Simulation summary

Zr2RhGe (Pmc2_1, no. 26) was studied in DFT-r2SCAN, where its L* equals 79, its CIE a* equals -1, its CIELAB b* equals 4 and its chroma C* equals 4.
Suzuki-type Na6MnBr8 was studied in r2SCAN+U+rVV10, where its V/N equals 26.8 A^3/atom.
Within DFT-r2SCAN, Zr2Zn3Ga3 (Pmmm, no. 47) is found to have a zirconium 4d occupation number per atom of 3.7, a centre of gravity of the occupied Zr 4d states with respect to the Fermi energy of -2.22 eV, a zinc 3d occupation number per atom of 9.9, a centre of gravity of the occupied Zn 3d states with respect to the Fermi energy of -7.53 eV, a gallium 4s occupation number per atom of 1.2 and a centre of gravity of the occupied Ga 4s states with respect to the Fermi energy of -6.76 eV.
KCa(CO3)F (P-6m2, no. 187) was studied in DFT-r2SCAN, where its potassium 3p occupation number per atom equals 6.0, its centroid of the occupied K 3p PDOS (E_VBM = 0) equals -11.69 eV, its carbon 2p occupation number per atom equals 1.4, its centroid of the occupied C 2p PDOS (E_VBM = 0) equals -5.77 eV, its oxygen 2p occupation number per atom equals 4.9 and its centroid of the occupied O 2p PDOS (E_VBM = 0) equals -2.97 eV.
CaIrAs (P2_13, no. 198) was studied in DFT-r2SCAN, where its ε2 at 3 eV excluding the intraband (Drude) term equals 12 and its ε2 at 5 eV excluding the intraband (Drude) term equals 4.8.
Within DFT-r2SCAN, Y6RhAl2 (P-62m, no. 189) is found to have an unscreened free-electron (Drude) plasma energy of 2.53 eV, an unscreened plasma energy (minimum over polarisation directions) of 1.58 eV, a lowest plasmon frequency of 12.75 eV, a solar absorptance of an opaque sample of 47 %, a light transmittance τv of a 10 nm layer of 34 % and a width of the photon-energy range with hyperbolic dispersion of 0.00 eV.
EuPd2In7 (I4/mmm, no. 139) was studied in DFT-r2SCAN, where its absolute value of the nuclear quadrupole coupling constant of palladium equals 34.3 MHz and its frequency of the uppermost Pd NQR line equals 10.3 MHz.
LaNi2SnAs (P4/nmm, no. 129) was studied in DFT-r2SCAN, where its V/N equals 18.9 A^3/atom.
LiTl3U2Se6 (C2/m, no. 12) was studied in r2SCAN+rVV10, where its calculated energy gap for the semiconducting spin direction equals 1.87 eV.
Within r2SCAN+rVV10, C5H11O6P (P-1, no. 2) is found to have a V/N of 8.7 A^3/atom. Experimentally, C5H11O6P (P-1) has a volume of 9.09 Å³/atom (100 K, diffraction).
Within DFT-r2SCAN, SrBAsO5 (P3121) is found to have a mh* (∥ c) of 0.57 m_0.
Sc8CSe3S4 (R-3m, no. 166) was studied in DFT-r2SCAN, where its heat of formation equals -1.86 eV atom⁻¹.